Crystal & Symmetry & Case & lab value & Functional & Remark & Computed E$_g$ (direct) [eV] \\
\hline
rhombohedral SnZnSeTe & R3m & - & - & rVV10 & doubtful: the gap is so narrow that the bands may be crossed or inverted & 0.355 \\
orthorhombic perovskite strontium hafnate & Pnma & - & SrHfO3 (Pnma): band gap = 6.1 eV (film, spectroscopic ellipsometry) & HSE06@PBE & - & 6.030 \\
In2Al4Sb3As3 & Cm & - & - & HSE06@PBE & - & 0.940 \\
rhombohedral Li$_2$Sr$_6$SbAsO$_{12}$ & R$\bar{3}$ & (11$\bar{2}$0)-plane biaxial strain: +1.6% & - & r²SCAN+SOC & - & 3.945 \\